orthorhombic Sr<sub>3</sub>CaSe<sub>4</sub> (space group Cmmm) was studied in DFT-r2SCAN (remark: doubtful), where its electron effective mass m* equals 0.40 m_0. tetragonal Li<sub>2</sub>NaTaS<sub>4</sub> (space group P-42m) was studied in DFT (LDA), where its calculated direct band gap equals 3.156 eV. Within DFT-HSE06, monoclinic MgZn<sub>3</sub>O<sub>4</sub> (space group Pm) is found to have a formation energy from the elements of -1.84 eV/atom. MgSc3N (space group Pm-3m) was studied in DFT-PBEsol, where its lowest Γ-point phonon frequency excluding acoustic modes (imaginary reported as negative) equals 192.1 cm^-1. Within DFT-HSE06, rhombohedral Sc<sub>5</sub>Ga<sub>3</sub>N<sub>8</sub> (space group R-3m) is found to have a formation energy from the elements of -1.31 eV/atom. Nb4SiGeC2 (space group P-6m2) was studied in DFT-HSE06, where its density of states within about 0.2 eV of the Fermi energy equals 0.299 states/eV per atom. Within MACE-MPA-0+D3(BJ) (machine-learned potential), tetragonal K<sub>2</sub>Ca<sub>2</sub>PAs (space group P4mm) (remark: without LO-TO splitting) is found to have a top zone-centre optical mode of 247 cm^-1. tetragonal CuTlGeS<sub>4</sub> (space group I-4) was studied in DFT-PBEsol, where its crystal density equals 4.964 g/cc, its average nearest-neighbour interatomic distance equals 2.290 Å, its cell parameter a equals 5.599 Å, its unit-cell edge length c equals 10.01 Å and its mean Tl-site bond distance (CN = 4) equals 2.564 Å. rhombohedral LaSbO<sub>3</sub> (space group R3m) was studied in AM05 (remark: doubtful), where its directionally averaged hole effective mass (harmonic mean) equals 1.436 m_0. tetragonal Pt<sub>4</sub>AuCu (space group P4/mmm) was studied in DFT-PBEsol, where its calculated VBM–CBM gap equals 0.00 eV. Within rMS-RPBEl, HfPtPdCu (space group I-4m2) (+1.6% biaxial strain in the (001) plane) is found to have a volume per atom of 15.4 Å3/atom. orthorhombic VRu<sub>2</sub> (space group Immm) (biaxially strained by -1.6% in the (100) plane) was studied in DFT-PBEsol, where its density of states within about 0.2 eV of the Fermi energy equals 1.375 states/eV per atom, its mean magnitude of the group velocity on the Fermi surface equals 3.381 10⁵ m/s, its strain energy per atom equals 10.55 meV atom⁻¹ and its average in-plane stress (tensile positive) equals -7.910 GPa. Within DFT-r2SCAN, tetragonal MgCdS<sub>2</sub> (space group P-4m2) (biaxially strained by -1.2% in the (001) plane) is found to have a cell parameter a of 4.037 Å, a unit-cell edge length c of 5.839 Å, a crystal density of 3.504 g/cc, an average nearest-neighbour interatomic distance of 2.468 Å, a d<sub>min</sub>(Mg–first shell) of 2.444 Å and a longest Mg–neighbour distance in the first coordination sphere of 2.444 Å. Within HSEsol, rhombohedral Pb<sub>3</sub>ZnSe<sub>3</sub>Te (space group R3m) (using the Pb<sub>3</sub>CdSe<sub>3</sub>Te cell parameters) is found to have a calculated direct band gap of 0.860 eV. Within HSEsol, monoclinic CuRuCo<sub>4</sub>Ni<sub>4</sub> (space group P2/m) is found to have a calculated VBM–CBM gap of 0.00 eV. orthorhombic Ba<sub>4</sub>TeSeH<sub>4</sub> (space group Cmmm) was studied in RPA@r2SCAN, where its alloy formation enthalpy from the I4/mmm parent compounds Ba<sub>2</sub>TeH<sub>2</sub> and Ba<sub>2</sub>SeH<sub>2</sub> equals 9.866 meV atom⁻¹. Within HSE03+SOC, monoclinic Ta<sub>2</sub>RuCN<sub>2</sub> (space group Pm) is found to have a volume per atom of 11.3 Å3/atom. Within DFT-PBEsol, fluorite-type CoSi<sub>2</sub> (space group Fm-3m) (biaxially strained by +1% in the (110) plane) is found to have a volume per atom of 12.6 Å3/atom. In the lab, unstrained CoSi2 (Fm-3m) shows a volume of 12.87 Å³/atom (diffraction). chalcopyrite CuGaTe2 (space group I-42d) was studied in DFT-HSE06, where its cell parameter a equals 6.063 Å, its unit-cell edge length c equals 12.03 Å, its crystal density equals 5.834 g/cc, its average nearest-neighbour interatomic distance equals 2.607 Å, its d<sub>min</sub>(Te–first shell) equals 2.595 Å and its longest Te–neighbour distance in the first coordination sphere equals 2.642 Å. Experimentally, CuGaTe2 (I-42d) has a = 6 Å (chalcopyrite, 300 K) and a density of 5.99 g/cm³ (chalcopyrite). Within DFT-r2SCAN, monoclinic Hg<sub>5</sub>S<sub>2</sub>SeTe<sub>2</sub> (space group C2/m) is found to have a crystal density of 9.426 g/cc, an average nearest-neighbour interatomic distance of 2.742 Å, a cell parameter a of 13.72 Å, a lattice parameter b of 4.112 Å, a unit-cell edge length c of 10.11 Å and a conventional unit-cell parameter β of 120.0 °. orthorhombic SiH<sub>3</sub>Cl (space group Cmc2<sub>1</sub>) (under an applied pressure of 4 GPa) was studied in PBEsol+D3(BJ)+SOC, where its volume per atom equals 11.5 Å3/atom. Within DFT-HSE06, orthorhombic Al<sub>2</sub>B<sub>3</sub>N<sub>5</sub> (space group Imm2) (under an applied pressure of 9 GPa) is found to have a calculated VBM–CBM gap of 4.46 eV. Cr7Ge (space group Pm-3) (+0.5% biaxial strain in the (001) plane) was studied in DFT-r2SCAN, where its density of states within about 0.2 eV of the Fermi energy equals 0.766 states/eV per atom, its strain energy per atom equals 1.011 meV atom⁻¹ and its average in-plane stress (tensile positive) equals 2.715 GPa. Within HSE03, tetragonal Ta<sub>7</sub>NbMo<sub>4</sub> (space group I4/mmm) is found to have a calculated VBM–CBM gap of 0.00 eV.